Computed values

When NiPt₂CoSi₄ [Pm, No. 6] is calculated with MS2 (remark: doubtful: it includes the strain energy of another functional's geometry), the heat of formation is -0.48 eV/atom.
When β-SnSe [Cmcm] (+1.6% uniaxial strain along [001]) is calculated with rev-vdW-DF2, the V/N is 27.0 A^3/atom. Measurements on unstrained SnSe (Fm-3m) find a volume of 27.27 Å³/atom (diffraction).
When ordered NiSi₀.₂₅Ge₀.₇₅ [Pm, No. 6] is calculated with AM05+SOC, the N(E) within ~0.2 eV of EF is 0.283 states/eV per atom.
When ordered Sn₀.₅Ge₀.₂₅Si₀.₂₅ [Pmm2, No. 25] is calculated with PBEsol, the V/N is 27.6 A^3/atom.